Simulation summary

## Al$_{8}$C$_{3}$Sn$_{3}$ [C2/m], under 5 GPa
GGA-PBE results
cell volume per atom: 16.9 Å^3/atom

## LuOCl [P4/nmm]
SCAN results
cell volume per atom: 16.0 Å^3/atom

## ordered HgS$_{0.5}$Te$_{0.5}$ [P3m1]
PET-OMat-S (machine-learned potential) results
cell volume per atom: 31.9 Å^3/atom

## Cl$_{6}$Cs$_{2}$NaY [Fm-3m]
PET-OMat-S (machine-learned potential) results
cell volume per atom: 32.4 Å^3/atom
experiment: volume = 30.97 Å³/atom (diffraction)

## C$_{3}$Mo$_{2}$SiZr$_{2}$ [P6$_{3}$mc], -2% [0001] uniaxial strain
PET-MAD-S 1.6 (machine-learned potential) results
cell volume per atom: 12.8 Å^3/atom

## KLi3H8N4 [I-4]
GGA-PBEsol results
cell volume per atom: 10.4 Å^3/atom

## Ge6S5Se [P-3m1]
GGA-PBE results
cell volume per atom: 20.4 Å^3/atom

## ZrCu [P-6m2]
PET-OMat-S (machine-learned potential) results
cell volume per atom: 18.0 Å^3/atom

## Ga$_{5}$In$_{2}$P$_{7}$ [R3m], under biaxial strain of +1.5% in the (0001) plane
GGA-PBE results
cell volume per atom: 22.9 Å^3/atom

## ordered Hf$_{0.5}$Zr$_{0.5}$NbN$_{2}$ [Pmm2]
PET-OMat-S (machine-learned potential) results
cell volume per atom: 11.4 Å^3/atom

## Al$_{3}$CoNbTi [Amm2]
GGA-PBE results
cell volume per atom: 15.1 Å^3/atom

## ordered Cd$_{0.5}$Zn$_{1.5}$SnO$_{4}$ [Imm2]
MACE-MPA-0 (machine-learned potential) results
cell volume per atom: 12.7 Å^3/atom